{"formula": "ordered HfSe₁.₂Te₀.₈", "sg": "P3m1, #156", "case": "In atom occupying a Hf lattice site (site 5 of 5), 20% In", "xc": "PBE+D3(BJ)", "density of states within about 0.4 eV of the Fermi level [states/eV per atom]": 0.258}
{"formula": "ZnSnTe₂", "sg": "R3m, #160", "xc": "LDA", "remark": "doubtful: it includes the strain energy of another functional's geometry", "energy of formation [eV/atom]": -0.11}
{"formula": "MnRuO₄", "sg": "Cmmm, #65", "case": "(0 1 0) surface plane, 6.4 Å film", "xc": "PBE", "remark": "doubtful", "density of states within about 0.2 eV of the Fermi level [states/eV per atom]": 0.422, "spin polarisation near the Fermi level [%]": 40.91, "largest spin moment on one atom [μB]": 2.665}
{"formula": "ordered Hf₀.₅Zr₀.₅Se₂", "sg": "I-4m2, #119", "case": "(1 0 0) surface plane, 5.3 Å film", "xc": "MACE-MPA-0+D3(BJ) (machine-learned potential)", "surface energy [J/m2]": 0.37}
{"formula": "tin diselenide", "sg": "Fd-3m, #227", "experiment": "SnSe2 (P-3m1): volume = 25.64 Å³/atom (diffraction)", "xc": "PBE", "volume [Å³/atom]": 28.2}
{"formula": "W₂NbSi₆", "sg": "C2/m, #12", "case": "(1 1 0) surface plane, 8.6 Å film", "xc": "PBE", "density of states within about 0.2 eV of the Fermi level [states/eV per atom]": 0.435}
{"formula": "zinc thiochromite", "sg": "I4₁/amd, #141", "case": "In atom occupying a Zn lattice site, 1 in 4", "xc": "SevenNet-0 (machine-learned potential)", "substitution energy [eV]": 0.50}
{"formula": "PtTe", "sg": "P6₃/mmc, #194", "case": "(10-10) surface plane, 7.3 Å film", "xc": "PBEsol", "mean distance to the nearest neighbour [Å]": 2.742, "distance between the film's outermost nuclei [Å]": 5.805, "shortest distance between two atoms [Å]": 2.734}
{"formula": "SnSi₄Ge₃C₂", "sg": "Imm2, #44", "xc": "PET-OMAD-S (machine-learned potential)", "shear modulus (Hill average) [GPa]": 53.02, "Young's modulus (Hill average) [GPa]": 135.8, "highest zone-centre vibration of the computed cell [cm⁻¹]": 694.8, "energy of mixing from SnSi4Ge5 and SnSi4C5 in the Imm2 structure [meV/atom]": 239.4}
{"formula": "Fe3Ni2", "sg": "Immm", "xc": "PBE", "lattice constant a [Å]": 2.627, "lattice constant b [Å]": 3.282, "lattice constant c [Å]": 13.32, "density [g/cm³]": 8.241, "mean distance to the nearest neighbour [Å]": 2.466, "shortest distance between two atoms [Å]": 2.452}
{"formula": "zinc metasilicate", "sg": "R32, #155", "experiment": "ZnSiO3 (high-pressure P21/c clinopyroxene): bulk modulus = 68 GPa (high-pressure phase, K0 referred to zero pressure)", "xc": "rigid-ion Morse (force field)", "bulk modulus [GPa]": 220}
{"formula": "Co₂Rh", "sg": "P-3m1, #164", "case": "(10-10) surface plane, 4.5 Å film", "xc": "PBE", "density of states within about 0.2 eV of the Fermi level [states/eV per atom]": 1.380, "spin polarisation near the Fermi level [%]": -47.74, "largest spin moment on one atom [μB]": 1.952}
{"formula": "Zn₂CdMg₂Te₅", "sg": "Imm2, #44", "case": "(0 1 0) surface plane, 8.9 Å film", "xc": "HSE06", "calculated smallest direct gap [eV]": 2.728}
{"formula": "In₃Sc₂YN₆", "sg": "Cm, #8", "xc": "PBE", "lattice constant a [Å]": 17.02, "lattice constant b [Å]": 3.328, "lattice constant c [Å]": 5.761}
{"formula": "ZnMgGe₂O₆", "sg": "R3, #146", "case": "neutral Zn-site vacancy, 40-atom cell", "xc": "PBEsol", "net spin moment of the cell [μB]": 2.001, "largest spin moment on one atom [μB]": 0.202}
{"formula": "PtTiSi", "sg": "Pnma, #62", "case": "neutral Pt on the Si site, 24-atom cell", "xc": "PBE", "calculated gap between filled and empty levels [eV]": 0.000}
{"formula": "AsP", "sg": "C2, #5", "case": "freestanding sheet, 2 layers", "xc": "PBE+D3(BJ)", "mean distance to the nearest neighbour [Å]": 2.307, "height between the outermost atoms [Å]": 7.687, "mean spacing of the layers [Å]": 5.230}
{"formula": "ordered Ta₀.₅Nb₀.₅P", "sg": "C2, #5", "xc": "PET-OMat-S (machine-learned potential)", "volume [Å³/atom]": 16.0}
{"formula": "SnMg₂O₂Se₂", "sg": "Cm, #8", "xc": "LDA", "energy of formation [eV/atom]": -1.49}
{"formula": "TiGe₂O₆", "sg": "C222, #21", "xc": "PBEsol", "remark": "doubtful: the cell and its end members may not have kept one structure", "energy of mixing from TiO2 and GeO2 in the P6222 structure [meV/atom]": -19.17}
{"formula": "YSc4GaN6", "sg": "P2/m", "xc": "MACE-MPA-0 (machine-learned potential)", "shear modulus (Hill average) [GPa]": 112.4, "Young's modulus (Hill average) [GPa]": 277.5, "Poisson's ratio (Hill average)": 0.234}
{"formula": "InScCdSe₄", "sg": "P222, #16", "xc": "PBEsol", "energy of formation [eV/atom]": -0.82}
{"formula": "WS3", "sg": "Imma", "case": "neutral Li interstitial, 32-atom cell, S-rich", "xc": "PBE", "remark": "doubtful: it includes the strain energy of another functional's geometry", "defect formation energy [eV]": -1.65}
{"formula": "Al₂GaN₃", "sg": "Cmc2₁, #36", "case": "S atom occupying a N lattice site (next to 2 Al and 2 Ga), 1 in 18", "xc": "PBEsol", "lattice constant a [Å]": 9.533, "lattice constant b [Å]": 5.498, "lattice constant c [Å]": 5.147, "mean distance from the doped site to its 4 nearest neighbours [Å]": 2.265, "change in volume per atom [%]": 4.482}